DFT results

We ran r²SCAN on the hafnium titanium arsenide Hf2TiAs3 (P-3m1) and found that its volume is 19 Å³ per atom.
When the sodium hafnium tin telluride Na2HfSnTe4 (P2/m) is calculated with r2SCAN+rVV10, the volume is 30 Å³ per atom.
We ran r2SCAN+rVV10 on Br6Hg3Te2Zr (C2/m) and found that its volume is 33 Å³ per atom.
In the lab, C4H7BrINS2 (Cc) shows a volume of 14.56 Å³/atom (293 K, diffraction). We ran r2SCAN+rVV10 on C4H7BrINS2 (Cc) and found that its volume is 14 Å³ per atom.
When the Ca-Mg compound CaMg8 (I4/mmm) is calculated with r²SCAN, the volume is 24 Å³ per atom.
When Sc4Rh2CuAg (R-3m) is calculated with r²SCAN, the volume is 17 Å³ per atom.
When CCd2F2N2 (C2/m) is calculated with r²SCAN, the volume is 14 Å³ per atom.
We ran r²SCAN on the Ca-Pd-Ga compound Ca2Pd5Ga4 (Fmmm) and found that its volume is 19 Å³ per atom.